At the r2SCAN level, In5GaSb6 [Cm] shows a volume of 34.2 Å³ per atom.
At the PBEsol level, ZnHgSSe [R3m] shows a volume of 23.9 Å³ per atom.
At the PBEsol+U level, a neutral Cu interstitial in Mn2O3 [Ia-3] (40-atom cell) shows a calculated HOMO-LUMO gap of 0.000 eV.
According to r2SCAN+D3(BJ), a C atom occupying a N lattice site in a sheet of boron nitride (1/16 substitution) has a total spin magnetic moment of the cell of 1 μB and a maximum atom-resolved spin moment of 0.234 μB.
According to PBE, InAlO3 [R3c] has a stiffness matrix element C33 of 239.5 GPa and a stiffness matrix element C44 of 84.00 GPa.
At the revPBE level, rocksalt titanium mononitride(110) [Fm-3m] (t_film = 8.9 Å) shows a surface formation energy of 2.55 J m-2.
According to MACE-MPA-0 (machine-learned potential), Fe4Ni [I4/m] has a min. optical phonon freq. at Γ (imag. as negative) of 163.0 1/cm.
At the LDA level, GeBi2Te4 [R3m] shows a stiffness matrix element C44 of 37.94 GPa and a ν_VRH of 0.234.
At the PW91 level, the (001) surface of rutile SnO2 [P42/mnm] (4.8 Å film) shows an electron affinity (EA) of 5.73 eV. Measurements on SnO2 (P42/mnm) find an electron affinity of 4.45 eV.
According to PBEsol, 1T-chromium ditelluride has a density of electronic states g(E) within roughly 0.2 eV on either side of the Fermi level of 0.504 states/eV per atom, a mean Fermi velocity ⟨vF⟩ of 5.231 10⁵ m/s, a near-EF spin polarization of 48.58 % and a maximum atom-resolved spin moment of 2.664 μB.
At the HSE06@PBE level, a sheet of CdCl2 [R-3m] (1 layer) shows a calculated band-gap energy of 5.25 eV. In the lab, bulk CdCl2 (R-3m) shows a band gap of 6.4 eV (single crystal, near-normal-incidence reflectance).
At the PBEsol level, monoclinic lanthanum tantalate shows a calculated band-gap energy of 3.48 eV.
At the PBE level, Mg14SiBi [Amm2] shows a density of electronic states g(E) within roughly 0.4 eV on either side of the Fermi level of 0.454 states/eV per atom.
At the PBE level, CuGaAl4O8 [F-43m] shows a density of electronic states g(E) within roughly 0.4 eV on either side of the Fermi level of 0.059 states/eV per atom.
According to r2SCAN, a neutral S monovacancy (site 2 of 2) in a sheet of Al4TeSeS2 (32-atom simulation cell) (remark: doubtful) has an electron affinity (EA) of 4.29 eV.
According to LDA, Bi3Se4 [R-3m] has a volume of 27.4 Å³ per atom. As measured, it has a volume of 29.67 Å³/atom (diffraction).
According to PBEsol, SrCH2O3Cl [C2/m] (remark: doubtful) has a reciprocal of the direction-averaged inverse hole effective mass of 5.091 m0.
According to PBE, a Nb atom occupying a Ti lattice site in Ge2TiSnO6 [R3m] (1/4 substitution) has a substitution energy of 1.24 eV.
At the PBE0@PBE level, Ga3PAs2 [P3m1] shows a calculated band-gap energy of 2.35 eV.
At the rVV10 level, Fe2P2S3Se3 [Cm] shows a magnetization M of 0.74 μB/atom.
At the HSE06 level, Sc2TiSiO7 [Cm] shows a calculated direct gap Eg,dir of 5.958 eV.
According to r2SCAN, the (010) surface of W2Si3Ge [Amm2] (9.1 Å film) has a surface formation energy of 2.23 J m-2.
According to PBEsol, TiTaC2(10-10) [R-3m] (t_film = 3.6 Å) has a workfunction of 3.73 eV.
According to LDA, a sheet of NbSe2 [P63/mmc] (2 layers) has a density of electronic states g(E) within roughly 0.2 eV on either side of the Fermi level of 0.895 states/eV per atom.